| Formula | Symmetry | Case | Theory | Remark | Result | observed |
|---|---|---|---|---|---|---|
| BeAlB | - | (110)-cut slab, ~9 Å thick | PBEsol+D3 | - | work function Φ 4.6 eV | - |
| orthorhombic TaWMo2Ge4Si4 | Imm2, #44 | - | WC | doubtful: it includes the strain energy of another functional's geometry | energy of mixing ΔE_mix (reference states: WMoGe2Si2 and TaMoGe2Si2, both in space group Amm2) 4.828 meV per atom | - |
| rhombohedral GaAlO3 | R3c, #161 | (11-20) facet, film 7.3 angstroms in thickness | HSE06@PBE | - | theoretical band gap 4.0 eV | GaAlO3 (alloy, R-3c): band gap = 6.45 eV (film, XPS energy-loss onset) |
| 4H-CdI2 | P63mc | - | HSE06@PBE | - | theoretical lowest direct band-gap energy E_dir 3.154 eV | smallest direct gap = 3.8 eV (at an unstated temperature, by optical reflectivity, on a single crystal) |
| orthorhombic ordered Sn0.5Ge0.5O2 | P21212, #18 | (010) facet, film 7.7 angstroms in thickness | HSE06@PBE | - | ionisation energy 8.8 eV | - |
| 3R-indium(II) selenide | - | atomically thin sheet, 2 layers thick | rev-vdW-DF2 | - | hole eff. mass (directional harmonic avg.) 1.831 m_0 | - |
| monoclinic HfSn2Se6 | C2/m, #12 | - | PET-OMat-S+D3(BJ) (machine-learned potential) | - | ΔEf -0.7 eV per atom | - |
| BiSbTe3 | - | neutral Bi on the Te site (Bi_{Te}) (next to 2 Bi and 1 Sb) in a sheet, 20-atom host supercell | PBE | doubtful | work function Φ 5.2 eV | - |
| trigonal In3AsSb2 | P-3m1, #164 | - | WC | - | density of states within about 0.4 eV of the Fermi energy 0.482 states/eV per atom | - |
| trigonal InGaAlP3 | P3m1, #156 | neutral missing Al atom (v_{Al}) (site 2 of 2), 36-atom host supercell | WC | doubtful: the moment doesn't fit the electron count, so bands are partly filled on this k-mesh | theoretical widest band gap in the vicinity of the Fermi level 0.783 eV; theoretical energy gap between occupied and unoccupied states 0.000 eV | - |
| Ta3Nb4VC2N6 | Cm | - | r2SCAN | - | density ρ 10.40 g/cm^3; average nearest-neighbor distance ⟨dNN⟩ 2.183 angstrom; cell length a 16.34 angstrom; lattice constant b 2.952 angstrom; lattice parameter c 7.643 angstrom; conventional unit-cell parameter β 111.6 ° | - |
| RuCoGa2 | P4/mmm | - | r2SCAN | - | total density of states (TDOS) at EF 0.433 states/eV per atom; mean Fermi velocity ⟨vF⟩ 4.674 10⁵ m/s | - |
| orthorhombic ordered Hf0.5ZrTi0.5N | Amm2, #38 | (010) facet, film 7.6 angstroms in thickness | optB88-vdW | - | work function Φ 2.8 eV | - |
| rhombohedral ordered Ge1.5Si1.5N4 | R-3m, #166 | Ga on the Ge site (Ga_{Ge}) (6-fold site), substitution level 1/6 | PBEsol | - | cell length a 5.645 angstrom; lattice parameter c 13.88 angstrom; ⟨d⟩ from the doped site to its 6 NNs 2.005 angstrom; volume change per atom 0.466 % | - |
| wurtzite magnesium telluride | P63mc, #186 | (11-20) facet, film 6.8 angstroms in thickness | LDA | - | ionisation energy 5.9 eV | - |
| tetragonal TiCoCuAl | P4mm, #99 | (110) facet, film 7.9 angstroms in thickness | r2SCAN+rVV10 | doubtful: it includes the strain energy of another functional's geometry | specific surface energy 2.0 J m-2 | - |
| ZrTiSe4 | P2/m | sheet, 3 layers | PBE+D2 | doubtful: it includes the strain energy of another functional's geometry | energy of cleavage 0.3 J m-2 | - |
| trigonal HfSnS4 | P-3m1, #164 | neutral Li interstitial (Li_{i}), relative to the pure elements, supercell of 24 atoms | r2SCAN+rVV10 | doubtful: it includes the strain energy of another functional's geometry | formation enthalpy -1.7 eV | - |
| orthorhombic PdNiGe2 | Pmc21, #26 | (010) facet, film 18.0 angstroms in thickness | r2SCAN | - | density of states within about 0.2 eV of the Fermi energy 0.403 states/eV per atom | - |
| trigonal ordered InTe0.5S0.5 | P3m1, #156 | - | PET-OMat-S+D3(BJ) (machine-learned potential) | - | ΔEf -0.4 eV per atom | - |
| tetragonal Ti3NbN4 | P4/mmm, #123 | - | PBE | - | density of states within about 0.2 eV of the Fermi energy 0.428 states/eV per atom | - |
| Hf3SnSe2S6 | C2/m | sheet, 1 layer | PBE | doubtful: the gap is so narrow that the bands may be crossed or inverted | theoretical band gap 0.0 eV | - |
| trigonal In6AsP2Sb3 | P31m, #157 | (10-10) facet, film 6.7 angstroms in thickness | WC | - | theoretical lowest direct band-gap energy E_dir 1.157 eV | - |
| trigonal YScAlN3 | P3m1, #156 | (11-20) facet, film 9.5 angstroms in thickness | PBEsol | - | theoretical lowest direct band-gap energy E_dir 1.290 eV | - |